Computed values

Ti2CSi (Pmmn), at 3 GPa by GGA-PBEsol → V/N 12.7 Å³ per atom
ordered Ga1.5Al0.5O3 (Cm), +1% biaxial strain in the (100) plane by GGA-PBE → V/N 10.7 Å³ per atom
rutile stannic oxide (P4_2/mnm) by SCAN → V/N 12.0 Å³ per atom [measured: volume 11.91 Å³/atom (diffraction)]
LuScO3 (P3m1) by GGA-PBE → V/N 12.2 Å³ per atom
IrRuGeSi (P4mm), -0.5% biaxial strain in the (001) plane by optB88-vdW → V/N 14.1 Å³ per atom
VB2 (vanadium diboride) (P6_3/mmc) by SevenNet-0 (machine-learned potential) → V/N 8.5 Å³ per atom [measured: VB2 (P6/mmm): volume 7.93 Å³/atom (295 K, diffraction)]
Al2LuYO6 (P-3m1), +3.6% uniaxial strain along [0001] by GGA-PBEsol → V/N 11.6 Å³ per atom
Ba2OTe (P3m1), at 4.5 GPa by PBEsol+D3 → V/N 32.5 Å³ per atom [measured: Ba2OTe (P4/nmm) at ambient pressure: volume 31.49 Å³/atom (200 K, diffraction)]
PbTlI2Br (P4/mmm) by BLYP → V/N 52.2 Å³ per atom
Ge9Si5 (R3m), +1.6% biaxial strain in the (0001) plane by GGA-PBE → V/N 23.2 Å³ per atom
AgAuMg2 (Fm-3m), -1.5% biaxial strain in the (111) plane by EAM (force field) → V/N 19.0 Å³ per atom
FeKAs3O9 (R3) by PBE+U → V/N 18.1 Å³ per atom
ordered In0.25Al0.75 (P-6m2) by r²SCAN → V/N 18.6 Å³ per atom
Ni3TeO6 (trinickel tellurate) (R3), -1% biaxial strain in the (0001) plane by r²SCAN → V/N 10.2 Å³ per atom [measured: unstrained Ni3TeO6 (R3): volume 10.37 Å³/atom (292 K, diffraction)]
awaruite (FeNi3) by LDA → V/N 10.2 Å³ per atom [measured: volume 11.14 Å³/atom (diffraction)]
NbTaLi2O6 (R3) by SevenNet-0 (machine-learned potential) → V/N 11.0 Å³ per atom
MoTiSi4 (Amm2) by GGA-PBEsol → V/N 13.9 Å³ per atom
Al5Mo (P6_322), +2% uniaxial strain along [0001] by EAM (force field) → V/N 17.2 Å³ per atom [measured: unstrained Al5Mo (P6322): volume 15.43 Å³/atom (diffraction)]
Zr3Si3N8 (P-6), -0.8% biaxial strain in the (0001) plane by PET-MAD-S 1.6 (machine-learned potential) → V/N 13.4 Å³ per atom
TiNiAl2 (P3m1) by GGA-PBE → V/N 14.7 Å³ per atom
ZrCu (R-3m) by PET-MAD-S 1.6 (machine-learned potential) (remark: doubtful: it relaxed to a cell whose proportions differ from the given one's by over 8%) → V/N 18.0 Å³ per atom
ordered CdS0.5Se0.5 (P3m1) by MACE-MPA-0 (machine-learned potential) → V/N 28.2 Å³ per atom
Mo2O5 (molybdenum(V) oxide) (Cmmm) by LDA → V/N 12.7 Å³ per atom
Cr2InAgO8 (I-4) by GGA-PBE (remark: doubtful) → V/N 11.9 Å³ per atom
PdPtSi2 (Pmn2_1), +1.5% uniaxial strain along [010] by r²SCAN → V/N 15.0 Å³ per atom
Cd2SbVO6 (Cmc2_1) by PBE+U → V/N 14.0 Å³ per atom
AlGaPt10P2 (Pmmm), +1.5% uniaxial strain along [100] by SevenNet-0 (machine-learned potential) → V/N 15.4 Å³ per atom
HfSi5N8 (I-4), +0.8% uniaxial strain along [001] by PET-MAD-S 1.6 (machine-learned potential) → V/N 10.5 Å³ per atom
Ti3SrBa2O9 (Pm), -1.2% biaxial strain in the (001) plane by GGA-PBEsol → V/N 12.4 Å³ per atom
ordered Al0.4Sc0.6N (C2/m) by GGA-PBEsol → V/N 10.2 Å³ per atom
ordered Hg0.5Zn0.5Se (P6_3mc), P3m1 order with 50% unlike pairs by GGA-PBEsol → V/N 25.6 Å³ per atom
Ba2SnZrO6 (P4/mmm) by GGA-PBE → V/N 15.1 Å³ per atom